PbSi$_3$C$_2$Ge$_2$ (Cmm2) / GFN1-xTB (tight binding) / density of electronic states g(E) within roughly 0.2 eV on either side of the Fermi level: 0.253 states/eV per atom / Hill shear modulus: 47.36 GPa / isotropic Young's modulus in the Voigt–Reuss–Hill (VRH) scheme: 123.5 GPa / isotropic Poisson ratio (VRH): 0.304 / speed of sound (longitudinal, polycrystalline): 5.512 km s⁻¹ / shear sound speed (polycrystalline): 2.925 km s⁻¹
MoW$_3$ (Fm$\bar{3}$m), +1% (001) biaxial strain / DFT (PBEsol) (remark: doubtful: the k-mesh, or the interpolation on it, may be too coarse) / density of electronic states g(E) within roughly 0.2 eV on either side of the Fermi level: 0.516 states/eV per atom / Fermi velocity averaged over the Fermi surface: 5.354 10⁵ m/s
NbSnC$_2$ (P$\bar{3}$m1) / DFT (PBEsol) / density of electronic states g(E) within roughly 0.2 eV on either side of the Fermi level: 0.214 states/eV per atom
FeB-type TiSi (Pnma), +2% biaxial strain in the (100) plane / DFT (PBE) / density of electronic states g(E) within roughly 0.2 eV on either side of the Fermi level: 0.312 states/eV per atom
Pt$_4$SiGe (P$\bar{6}$m2) / DFT (PBEsol) / density of electronic states g(E) within roughly 0.2 eV on either side of the Fermi level: 0.464 states/eV per atom
TaN (P6$_3$mc) / LAK / density of electronic states g(E) within roughly 0.2 eV on either side of the Fermi level: 0.175 states/eV per atom
CuAl$_3$ (R$\bar{3}$m) / DFT (PBEsol) / density of electronic states g(E) within roughly 0.2 eV on either side of the Fermi level: 0.412 states/eV per atom
NbSSe (R3m) / DFT-LDA / density of electronic states g(E) within roughly 0.2 eV on either side of the Fermi level: 0.892 states/eV per atom / Fermi velocity averaged over the Fermi surface: 2.312 10⁵ m/s
VW$_3$ (Cmmm) / AM05 / density of electronic states g(E) within roughly 0.2 eV on either side of the Fermi level: 0.479 states/eV per atom / Fermi velocity averaged over the Fermi surface: 6.135 10⁵ m/s
Ta$_2$SiGe (Pmm2) / r2SCAN meta-GGA / density of electronic states g(E) within roughly 0.2 eV on either side of the Fermi level: 0.343 states/eV per atom / Fermi velocity averaged over the Fermi surface: 7.258 10⁵ m/s
FeAl (Pm-3m), +2.4% biaxial strain in the (001) plane / DFT (PBE) / density of electronic states g(E) within roughly 0.2 eV on either side of the Fermi level: 1.159 states/eV per atom / Fermi velocity averaged over the Fermi surface: 2.879 10⁵ m/s / spin polarisation in the vicinity of the Fermi level: -76.89 % / largest single-site spin moment (m$_{max}$): 0.769 μB / strain energy per atom: 10.19 meV/atom / average in-plane normal stress (+ tensile, − compressive): 5.289 GPa; vs observed: unstrained FeAl (Pm-3m): ordered moment 0 μB (for Fe)
LuAu2In (Fm-3m) / DFT (PBE) / density of electronic states g(E) within roughly 0.2 eV on either side of the Fermi level: 0.416 states/eV per atom / Fermi velocity averaged over the Fermi surface: 9.083 10⁵ m/s
TiCo2Al (P4/mmm), -1.5% uniaxial strain along [001] / DFT (PBE) / density of electronic states g(E) within roughly 0.2 eV on either side of the Fermi level: 0.536 states/eV per atom / Fermi velocity averaged over the Fermi surface: 2.985 10⁵ m/s / spin polarisation in the vicinity of the Fermi level: 28.92 % / largest single-site spin moment (m$_{max}$): 0.507 μB; vs observed: unstrained TiCo2Al (Fm-3m): ordered moment 0.35 μB (for Co)
PdNi$_2$ (Immm) / DFT (PBE) / density of electronic states g(E) within roughly 0.2 eV on either side of the Fermi level: 1.685 states/eV per atom / Fermi velocity averaged over the Fermi surface: 2.352 10⁵ m/s / spin polarisation in the vicinity of the Fermi level: -82.39 % / largest single-site spin moment (m$_{max}$): 0.806 μB
BiSbTe4 (P-6m2) / PBE+D3(BJ) / density of electronic states g(E) within roughly 0.2 eV on either side of the Fermi level: 0.703 states/eV per atom
As$_3$Se$_2$S (P$\bar{3}$m1) / DFT (PBEsol) (remark: doubtful) / density of electronic states g(E) within roughly 0.2 eV on either side of the Fermi level: 0.567 states/eV per atom
CoNiAl2 (P21), at 9 GPa / DFT (PBEsol) / density of electronic states g(E) within roughly 0.2 eV on either side of the Fermi level: 0.735 states/eV per atom
AuAlTeSe (P4/nmm) / LDA (VWN) / density of electronic states g(E) within roughly 0.2 eV on either side of the Fermi level: 0.252 states/eV per atom
AuIn$_3$ (C2/m) / DFT (PBEsol) / density of electronic states g(E) within roughly 0.2 eV on either side of the Fermi level: 0.407 states/eV per atom / Fermi velocity averaged over the Fermi surface: 9.608 10⁵ m/s
fluorite-type LuH$_2$ (Fm$\bar{3}$m), +1% (111) biaxial strain / WC / density of electronic states g(E) within roughly 0.2 eV on either side of the Fermi level: 0.195 states/eV per atom / Fermi velocity averaged over the Fermi surface: 7.116 10⁵ m/s
TiZrTaV (Pmm2) / DFT (PBEsol) / density of electronic states g(E) within roughly 0.2 eV on either side of the Fermi level: 1.479 states/eV per atom / Fermi velocity averaged over the Fermi surface: 3.042 10⁵ m/s
Pt$_2$InAs (Pmn2$_1$) / rev-vdW-DF2 / density of electronic states g(E) within roughly 0.2 eV on either side of the Fermi level: 0.314 states/eV per atom
SrSi$_2$ (P$\bar{3}$m1) / DFT (PBE) / density of electronic states g(E) within roughly 0.2 eV on either side of the Fermi level: 0.206 states/eV per atom / Fermi velocity averaged over the Fermi surface: 6.129 10⁵ m/s / Hill shear modulus: 33.64 GPa / isotropic Young's modulus in the Voigt–Reuss–Hill (VRH) scheme: 83.83 GPa / elastic tensor component C$_{11}$: 122.3 GPa / elastic tensor component C$_{12}$: 44.49 GPa
Ca$_2$AgSn (Amm2), +1.2% (100) biaxial strain / DFT (PBEsol) (remark: doubtful: the k-mesh, or the interpolation on it, may be too coarse) / density of electronic states g(E) within roughly 0.2 eV on either side of the Fermi level: 0.559 states/eV per atom / Fermi velocity averaged over the Fermi surface: 4.193 10⁵ m/s
MnFeB$_2$ (P2$_1$/m), +0.5% (001) biaxial strain / DFT (PBEsol) / density of electronic states g(E) within roughly 0.2 eV on either side of the Fermi level: 0.519 states/eV per atom / spin polarisation in the vicinity of the Fermi level: -54.20 % / largest single-site spin moment (m$_{max}$): 1.671 μB / strain energy per atom: 0.618 meV/atom / average in-plane normal stress (+ tensile, − compressive): 2.471 GPa
Ti$_2$CuAl (Cmmm), external pressure of 2 GPa / DFT (PBE) / density of electronic states g(E) within roughly 0.2 eV on either side of the Fermi level: 1.036 states/eV per atom / Fermi velocity averaged over the Fermi surface: 3.008 10⁵ m/s
HfSnSe$_2$Te$_2$ (Pm) / r²SCAN+rVV10 / density of electronic states g(E) within roughly 0.2 eV on either side of the Fermi level: 0.180 states/eV per atom
Ga3P2Sb (P3m1) / DFT (PBE) (remark: doubtful) / density of electronic states g(E) within roughly 0.2 eV on either side of the Fermi level: 0.036 states/eV per atom
Fe2Pt3Ni3 (Cmmm) / revTPSS / density of electronic states g(E) within roughly 0.2 eV on either side of the Fermi level: 0.733 states/eV per atom / spin polarisation in the vicinity of the Fermi level: -54.44 % / largest single-site spin moment (m$_{max}$): 3.180 μB
sobolevskite (PdBi) (P6$_3$/mmc), in the unit cell of PdTe / DFT (PBEsol) / density of electronic states g(E) within roughly 0.2 eV on either side of the Fermi level: 0.436 states/eV per atom / Fermi velocity averaged over the Fermi surface: 8.869 10⁵ m/s / unscreened plasma energy averaged over polarisation directions: 7.211 eV / intraband plasma frequency ω$_p$ (E ∥ ab): 7.435 eV / c-axis Drude plasma frequency: 6.740 eV / orientationally averaged ρλ figure of merit: 9.692 10⁻¹⁶ Ω m²
HfPtSe$_4$ (C2/m) / DFT-LDA (remark: doubtful) / density of electronic states g(E) within roughly 0.2 eV on either side of the Fermi level: 0.173 states/eV per atom
SnPt$_2$Se$_6$ (P$\bar{3}$m1), -2.4% uniaxial deformation along [1$\bar{1}$00] / PBE+D3(BJ) (remark: doubtful) / density of electronic states g(E) within roughly 0.2 eV on either side of the Fermi level: 0.152 states/eV per atom